compound & symmetry & experiment & theory & V/N [Å^3/atom] \\
\hline
Ba$_{5}$Er$_{8}$Zn$_{4}$O$_{21}$ & I4/m & volume = 14.09 Å³/atom (diffraction) & r²SCAN & 13.9 \\
Cs$_{3}$Ag$_{2}$ScF$_{9}$ & P$\bar{3}$m1 & - & r²SCAN & 17.8 \\
La6ZnGe2 & Immm & - & r²SCAN & 31.1 \\
Sr$_{2}$RhTaO$_{6}$ & Fm$\bar{3}$m & - & r²SCAN & 12.6 \\
CdMn3Br8 & R-3m & - & r2SCAN+U+rVV10 & 27.5 \\
CdNa2GeF8 & Cmmm & - & r²SCAN & 13.6 \\
K$_{2}$Np(PO$_{4}$)$_{2}$ & P$\bar{3}$ & - & r²SCAN & 16.9 \\
CuPCl & R$\bar{3}$m & - & r2SCAN+rVV10 & 18.6 \\
Rb3Hg2Br5Cl2 & I4/mmm & - & r2SCAN+rVV10 & 34.2 \\
Y$_{8}$C$_{3}$NSe$_{3}$ & R$\bar{3}$m & - & r²SCAN & 20.7 \\
Zr3TiTe4 & Pmn21 & - & r²SCAN & 24.2 \\
ScZrAl & I4mm & - & r²SCAN & 21.0 \\
Mo2FeGaN & P4/mmm & - & r²SCAN & 12.7 \\
Rb$_{2}$NaTcF$_{6}$ & I4/mmm & - & r²SCAN & 15.6 \\
CsRhF$_{5}$ & Imma & - & r²SCAN & 19.1 \\
ScPd6Sn & P4/mmm & - & r²SCAN & 15.8 \\
Na$_{2}$Ag$_{2}$HfSe$_{4}$ & C2/m & - & r²SCAN & 23.3 \\
Pr2TmCuS5 & Cmc21 & - & r²SCAN & 21.4 \\
Na2SO4 & Cmcm & volume = 12.57 Å³/atom (diffraction) & r²SCAN & 12.3 \\
MnCrNbO6 & P42nm & - & r2SCAN+U & 10.3 \\
SrAlCmO$_{4}$ & I4mm & - & r²SCAN & 12.2 \\
C$_{16}$H$_{7}$CuN$_{9}$ & P$\bar{1}$ & - & r2SCAN+rVV10 & 11.3 \\
Hg$_{2}$GaBr & P2$_{1}$/m & - & r2SCAN+rVV10 & 26.3 \\
YGaSnBr6 & P42nm & - & r2SCAN+rVV10 & 34.8 \\